Computed values

| Crystal | Space group | Theory | Computed energy band gap [eV] | measured |
|---|---|---|---|---|
| TiO<sub>2</sub> (titanium(IV) oxide) | I4<sub>1</sub>/amd, tetragonal | dielectric-dependent hybrid r2SCAN | 3.89 | TiO2 (phase not stated): band gap 3.2 eV (pure) |
| SiC | F-43m | DFT-HSE06 | 2.22 | band gap 2.3 eV (β, sphalerite, 298 K) |
| KCl | Fm-3m | dielectric-dependent hybrid r2SCAN | 9.00 | band gap 8.5 eV |
| BN | P63/mmc | dielectric-dependent hybrid r2SCAN | 6.66 | BN (hexagonal, P63/mmc): band gap 6.4 eV (approximate) |